[DFT-PBE] YScIn2N4 (Cm, #8), (010)-oriented surface, 8.3 Å thick film (remark: doubtful: the gap is so narrow that the bands may be crossed or inverted): theoretical minimum vertical band gap = 0.130 eV
[DFT-PBE] FeSi-type RuGe (remark: doubtful: the gap is so narrow that the bands may be crossed or inverted): theoretical minimum vertical band gap = 0.252 eV [lab value: band gap 0.15 eV (B20 cubic, ceramic, electrical resistivity)]
[DFT-PBEsol] ordered Mg0.75Zn0.25O (R-3m, #166), (11-20)-oriented surface, 4.5 Å thick film: theoretical minimum vertical band gap = 0.695 eV
[DFT-r2SCAN] rock-salt BaS (Fm-3m), (001) surface, 12.9 Å film: theoretical minimum vertical band gap = 2.468 eV [lab value: bulk BaS (NaCl structure, Fm-3m): smallest direct gap 3.94 eV (2 K, at X)]
[DFT-HSE06] TiSnS4 (Imma, #74), (110)-oriented surface, 7.6 Å thick film (remark: doubtful: the cells may differ in a second way, such as a distortion that only some of them made, so their differences needn't come from the stated change): theoretical minimum vertical band gap = 1.381 eV
[HSEsol] α-quartz GeO2 (P3221): theoretical minimum vertical band gap = 5.388 eV [lab value: band gap 6.6 eV (hexagonal, quartz type)]
[DFT-PBEsol] ordered Mg0.5Zn0.5O (R-3m, #166), (11-20)-oriented surface, 7.5 Å thick film: theoretical minimum vertical band gap = 0.899 eV [lab value: Mg0.5Zn0.5O (alloy, P63mc): band gap 4.5 eV (film)]
[HSE06+D3(BJ)] tetradymite-type Sb2SeTe2 (R-3m), sheet, 2 layers: theoretical minimum vertical band gap = 0.661 eV [lab value: bulk Sb2SeTe2 (R-3m): band gap 0.34 eV (296 K, optical transmission)]
[DFT (LDA)] ZnSiN2 (R-3m, #166): theoretical minimum vertical band gap = 2.911 eV
[DFT-HSE06] rhombohedral MoS2: theoretical minimum vertical band gap = 2.263 eV
[HSE06@PBE] BaGa2As2 (P21/c, #14), (010)-oriented surface, 4.9 Å thick film: theoretical minimum vertical band gap = 1.022 eV
[DFT-r2SCAN] Ag2HgSiTe4 (I-42m), (100) surface, 9.4 Å film: theoretical minimum vertical band gap = 0.675 eV
[DFT-HSE06] SnO2, (001)-oriented film, thickness ≈ 8 Å, Ge substituted for the outermost Sn: theoretical minimum vertical band gap = 2.136 eV
[DFT-PBE] CaMgH4 (P21/m), (100) surface, 11.5 Å film: theoretical minimum vertical band gap = 2.922 eV
[DFT-HSE06] ordered HgS0.5Se0.5 (P3m1, #156), (11-20)-oriented surface, 4.3 Å thick film: theoretical minimum vertical band gap = 2.306 eV
[HSEsol] wurtzite ZnTe (P63mc), (10-10) surface, 11.3 Å film: theoretical minimum vertical band gap = 2.368 eV [lab value: ZnTe (P63mc): band gap 2.3 eV (nanostructure, micro-photoluminescence of single nanowires at room temperature)]